DFT results

CuAu-ordered copper aluminum disulfide was studied in DFT-r2SCAN, where its cell volume per atom equals 18.3 Å³ per atom. In experiments on CuAlS2 (I-42d), the volume is 18.57 Å³/atom (diffraction).

Cu2ZnSiSe4 (I-4) was studied in DFT-r2SCAN, where its high-frequency dielectric constant equals 8.36, its ε_ionic equals 2.13, its refraction index equals 2.89, its double refraction equals 0.009, its sub-gap reflectivity R equals 0.236 and its αe equals 28.7 Å³ per formula unit.

scandium indium oxide (ScInO3) (R-3) was studied in DFT-r2SCAN, where its static k value equals 14.9.

Ba2ZnPN (P2_1/m) was studied in r2SCAN+rVV10, where its RMS atomic displacement (Ba, a axis, 298 K) equals 0.105 Å, its r.m.s. amplitude of vibration of barium parallel to the b axis at 298 K equals 0.099 Å, its rms thermal displacement of Ba atoms parallel to c at 298 K equals 0.099 Å, its RMS atomic displacement (Zn, a axis, 298 K) equals 0.093 Å, its r.m.s. amplitude of vibration of zinc parallel to the b axis at 298 K equals 0.100 Å and its rms thermal displacement of Zn atoms parallel to c at 298 K equals 0.105 Å.

LiRuIn2 intermetallic (Fm-3m) was studied in DFT-r2SCAN, where its frequency of the highest phonon mode equals 355 1/cm, its ⟨ωph⟩ equals 174 1/cm, its Debye temperature from the first moment of the phonon density of states equals 334 K, its maximum phonon gap width Δω_max equals 169 1/cm, its zero-point energy correction equals 32.4 meV per atom and its cV(298 K) equals 0.274 J/g·K.

LuAu4 (I4/m) was studied in PBEsol + spin-orbit coupling, where its electrical resistivity at 300 K equals 11.0 micro-ohm cm.

NpO2(IO3) (Pna2_1) was studied in r2SCAN and HSE06, where its high-frequency dielectric constant equals 3.53, its ε_ionic equals 4.64, its refraction index equals 1.88, its double refraction equals 0.101, its sub-gap reflectivity R equals 0.093 and its αe equals 12.8 Å³ per formula unit.

Within DFT-r2SCAN, Pt2SeS (P-4m2) is found to have a single-axis rms displacement u_rms (Pt, 0 K) of 0.030 Å, a single-axis rms displacement u_rms (Se, 0 K) of 0.035 Å and a single-axis rms displacement u_rms (S, 0 K) of 0.042 Å.